Calculated properties

- Au₂Ag₃In₂ (C2/m): DFT-r2SCAN lattice parameter a 9.695 Å, b-axis lattice constant 3.948 Å, c 6.937 Å
- Cs₃MnI₅ (I4/mcm), sodium replacing cesium (Na_Cs) (10-fold site), 1-in-12 replacement: r2SCAN+rVV10 net spin magnetisation per cell 20 μ_B, maximum local spin moment 4.507 μ_B
- CeAgAs2 (P4/nmm): optPBE-vdW net magnetization 0.09 Bohr magnetons per atom [measured: CeAgAs2 (orthorhombic ordered variant of HfCuSi2 type, Pbcm): saturation moment per atom = 0.3 μB (single crystal, in a saturating field, 2 K, isothermal magnetisation)]
- BaAl₂Ga₂O₇ (P6₃/m): HISS electron effective mass 0.42 mₑ